Computed values

Within DFT-r2SCAN, hexagonal nickel monoaluminide in #191 is found to have a lattice parameter a of 4.893 Å, a c lattice constant of 3.978 Å, a density of 5.174 g cm⁻³ and a mean nearest-neighbour distance of 2.441 Å. As measured, NiAl (Pm-3m) has a density of 5.86 g/cm³.
Within rVV10, Sb2Se2Te in R3m (+2.4% uniaxial strain along [1-100], other dimensions held) (remark: without LO-TO splitting) is found to have a top zone-centre optical mode of 173 cm⁻¹.
Within r²SCAN+rVV10, PtTeBr2 in P21/m is found to have a V/N of 29 Å³ per atom.
Within DFT-PBEsol, orthorhombic V2Ni2PtPd in #25 (-0.5% (100) biaxial strain) is found to have a density of states within about 0.2 eV of the Fermi energy of 0.835 states/eV per atom, a strain energy per atom of 0.848 meV/atom and an average in-plane stress (tensile positive) of -2.164 GPa.
half-Heusler HfPdSn (-1.2% (111) biaxial strain) was studied in DFT-HSE06, where its calculated minimum vertical band gap equals 1.686 eV.
Within PBEsol+SOC, BaRh3B2 in P6/mmm (+1% biaxial strain in the (0001) plane) is found to have a density of states within about 0.2 eV of the Fermi energy of 0.298 states/eV per atom.
Within PBEsol+DMFT, trigonal Hf3TiCN3 in #156 is found to have a calculated energy band gap of 0.0 eV.
Within DFT-PBEsol, tetragonal LuCoIrGe2 in #119 (+1.5% biaxial strain parallel to (001), zero out-of-plane strain) (remark: without LO-TO splitting) is found to have a top zone-centre optical mode of 292 cm⁻¹.
tetragonal Ta2Co in #140 (-2% (110) biaxial strain) was studied in DFT-r2SCAN, where its strain energy per atom equals 12.59 meV/atom and its average in-plane stress (tensile positive) equals -6.765 GPa.
BaZnGe in P63/mmc (+0.8% biaxial strain in the (0001) plane) was studied in optB88-vdW, where its calculated energy band gap equals 0.0 eV.
Within PET-OMat-S (machine-learned potential), tetragonal CsRbH2Br4 in #97 is found to have a lowest optical-branch frequency at the BZ center (negative for an imaginary mode) of 31.74 cm⁻¹.
Within PBEsol+DMFT, MnCo3 in Pm-3m is found to have a largest local d moment surviving at long times in the paramagnet of 2.988 μB and a maximum instantaneous local moment of a d shell of 3.329 μB.
Within SevenNet-0 (machine-learned potential), hexagonal BaRh3Ge2 in #191 is found to have a lowest optical-branch frequency at the BZ center (negative for an imaginary mode) of 45.50 cm⁻¹.
Within DFT-HSE06, tetragonal BaZrN2 in #129 is found to have a calculated energy band gap of 2.1 eV. When BaZrN2 (P4/nmm) is measured, the band gap is 1.97 eV (polycrystal, optical absorption edge).
Within DFT-r2SCAN, orthorhombic Rb3Br2Cl in #63 (remark: without LO-TO splitting) is found to have a top zone-centre optical mode of 119 cm⁻¹.
orthorhombic WAg2 in #71 was studied in DFT-PBEsol, where its enthalpy of formation equals 0.8 eV per atom.
Within Tersoff (force field), trigonal ordered Si0.5Ge0.5 in #156 (+4.5% (0001) biaxial strain) is found to have a lowest optical-branch frequency at the BZ center (negative for an imaginary mode) of 65.79 cm⁻¹.
Within PET-OMat-S (machine-learned potential), CaMg3Ta2N6 in P1 (remark: without LO-TO splitting) is found to have a top zone-centre optical mode of 856 cm⁻¹.
Within DFT-PBEsol, monoclinic ordered ZnTe0.5Se0.5 in #8 (+0.8% (001) biaxial strain) (remark: doubtful) is found to have a maximum distance from Se to its first-shell neighbors of 2.629 Å.
Sn3Ge3Si2 in P3m1 was studied in DFT-r2SCAN, where its V/N equals 26 Å³ per atom.
Within DFT-PBEsol, monoclinic Ag2CrInO4 in #12 (remark: not the ground state) is found to have a V/N of 13 Å³ per atom.
PtAu in P4/nmm was studied in SG4, where its density of states within about 0.2 eV of the Fermi energy equals 0.980 states/eV per atom, its average electron speed at the Fermi level equals 3.826 10⁵ m/s and its energy relative to the CuPt-type phase equals 3.25 meV/atom.
Within SCAN, rhombohedral ordered GaTe0.5Se0.5 in #160 (+3% (0001) biaxial strain) is found to have a calculated minimum vertical band gap of 0.598 eV. When GaTe0.5Se0.5 (alloy, monoclinic, C2/m) is measured, the band gap is 1.8 eV (nanostructure, photoluminescence).
coesite (silicon(IV) oxide) (+1.2% (100) biaxial strain) was studied in r²SCAN+D3(BJ), where its ⟨ε∞⟩ equals 2.522 and its polarization-averaged long-wavelength refractive index equals 1.588. Experimentally, unstrained SiO2 (amorphous) has an electronic permittivity of 2.25. Experimentally, unstrained SiO2 (coesite, C2/c) has a refractive index of 1.595 (at 589 nm, mean index, natural mineral).